Computed values

Calculations on a (111) surface slab of LaBi3 (roughly 9 Å in thickness, outermost Bi sites occupied by Pb) with DFT-HSE06 (remark: doubtful: the step to a band edge, which was taken from another method's bands, may not hold here) yield a vacuum work function of 3.67 eV. With WC, we obtain for a (0 0 1)-oriented W2Ag surface in Fmmm (13.9 Å thick film) a vacuum work function of 5.51 eV. Calculations on the (010) surface of TiPdSi2 in Pmc21 (14.3 Å film) with optB88-vdW yield a vacuum work function of 4.77 eV. Calculations on the (11-20) surface of HfZrN2 in P-6m2 (6.3 Å film) with DFT-PBE yield a vacuum work function of 3.83 eV. Calculations on a (11-20)-oriented AuCuSn2 surface in P-3m1 (8.5 Å thick film) with DFT-PBEsol yield a vacuum work function of 4.59 eV. Calculations on a (11-20)-oriented MgPtO2 surface in R-3m (7.4 Å thick film) with WC yield a vacuum work function of 4.29 eV. With DFT-r2SCAN, we obtain for a sheet of HfSeTe in P3m1 (1 layer) a vacuum work function of 4.73 eV. Calculations on the (001) surface of MnP-type NiSi in Pnma (5.6 Å film) with DFT-PBE yield a vacuum work function of 4.33 eV. In the lab, NiSi (Pnma) shows a work function of 4.84 eV (approximate value). With DFT (LDA), we obtain for a (001) surface slab of HfGe2 (hafnium digermanide) (roughly 9 Å in thickness, outermost Hf sites occupied by Nb) a vacuum work function of 4.58 eV. With rVV10, we obtain for a sheet of graphite (C) in P63/mmc (3 layers) (remark: doubtful) a vacuum work function of 4.33 eV. In the lab, C (P63/mmc) shows a work function of 4.8 eV (film, 7 layers, Kelvin probe force microscopy in ultra-high vacuum). Calculations on the (11-20) surface of L11 NiCu in R-3m (4.9 Å film) with DFT-PBEsol yield a vacuum work function of 4.55 eV. With DFT-PBEsol, we obtain for the (010) surface of Ru5Pt in Pmmn (6.4 Å film) a vacuum work function of 5.36 eV. With r2SCAN+D3(BJ), we obtain for a (0 1 0)-oriented LiTi2O4 surface in Imm2 (6.0 Å thick film) a vacuum work function of 2.49 eV. Calculations on a (11-20)-oriented WC-type niobium(III) nitride surface (5.9 Å thick film) with DFT-PBE yield a vacuum work function of 3.58 eV. In experiments on NbN (phase not stated), the work function is 3.92 eV. Calculations on a (0 0 1)-oriented rock-salt tantalum(IV) carbide surface (4.5 Å thick film) with DFT-PBE yield a vacuum work function of 3.25 eV. Experimentally, it has a work function of 4.3 eV ((001) face, experiment quoted from Aizawa). Calculations on a (0 1 0)-oriented TaWGeSi3 surface in Amm2 (4.6 Å thick film) with DFT-PBEsol yield a vacuum work function of 4.59 eV. With DFT (LDA), we obtain for a (0 1 0)-oriented CoCuGeSi surface in Pmn2_1 (5.6 Å thick film) a vacuum work function of 5.06 eV. With DFT (LDA), we obtain for a (0 1 0)-oriented TaNbB2 surface in Amm2 (6.5 Å thick film) a vacuum work function of 4.44 eV. With DFT-r2SCAN, we obtain for a (1 0 0)-oriented orthorhombic palladium monosilicide surface (11.2 Å thick film) a vacuum work function of 4.93 eV. Calculations on a sheet of Ta2WS6 in Cm (1 layer) with vdW-DF-cx yield a vacuum work function of 6.08 eV. Calculations on a (0 1 0)-oriented TaNbP2 surface in Pc (14.1 Å thick film) with WC yield a vacuum work function of 3.95 eV. With revPBE, we obtain for the (110) surface of Si2CGe in Pmn21 (9.2 Å film) a vacuum work function of 4.14 eV. Calculations on a (0001) surface slab of TaSi2 (tantalum disilicide) (~11 Å thick) with r2SCAN+SOC yield a vacuum work function of 4.21 eV. Calculations on the (10-10) surface of MoN in P63/mmc (4.9 Å film) with DFT-PBE yield a vacuum work function of 4.45 eV. Experiment gives MoN (phase not stated) a work function of 5.33 eV (capacitor top electrode material). With DFT-PBE, we obtain for a (1 1 0)-oriented CsCl-type TiRu surface (6.5 Å thick film) a vacuum work function of 4.56 eV. Calculations on a 2D sheet of CuGaI4 in C2/m (N = 2 layers) with DFT (LDA) yield a vacuum work function of 4.91 eV. With DFT (LDA), we obtain for the (001) surface of Cu2Sb-type MnAlGe in P4/nmm (17.5 Å film) a vacuum work function of 4.75 eV. Calculations on Sn-site Ga (next to 3 S and 3 Se) in a sheet of Sn3S2Se4 (1 in every 9 substituted) with DFT-PBE yield a vacuum work function of 6.08 eV. Calculations on the (1 0 0) facet of BaSi (barium monosilicide) in Cmcm (5.0 Å thick film) with r2SCAN+D3(BJ) yield a vacuum work function of 2.34 eV. With DFT-PBEsol, we obtain for a (1 0 0)-oriented RuNiSi2 surface in Pmn2_1 (6.0 Å thick film) a vacuum work function of 4.77 eV. Calculations on a 2D sheet of VSe2 (vanadium(IV) selenide) in P-3m1 (N = 2 layers) with DFT-r2SCAN (remark: not the ground state; doubtful) yield a vacuum work function of 5.05 eV. When VSe2 (P-3m1) is measured, the work function is 5 eV (film, 1 layer, 300 K, synchrotron photoemission). Calculations on a (11-20)-oriented PtAg surface in P-6m2 (4.2 Å thick film) with PBEsol+SOC yield a vacuum work function of 4.73 eV.